Calculated properties

RuCo₃V₄ in #229 by PBEsol -> volume 12.1 Å³ per atom
Ga₂ZnBa₈ in #12 by PBEsol -> volume 39.9 Å³ per atom
Cu₅NiRu₂ in #156 by r²SCAN -> volume 12.1 Å³ per atom
NbBa₂Li₃N₄ in #15 by r²SCAN -> volume 15.4 Å³ per atom
CaSrGe in #216 by PET-OMat-S+D3(BJ) (machine-learned potential) -> volume 33.1 Å³ per atom; vs experiment: CaSrGe (Pnma): volume 30.77 Å³/atom (diffraction)
Ni2VP3 in Pmc21 by PBEsol -> volume 11.9 Å³ per atom
PtCoSe₄ in #1 by rVV10 -> volume 20.2 Å³ per atom
Ga₃PtSr in #107 by r²SCAN -> volume 20.4 Å³ per atom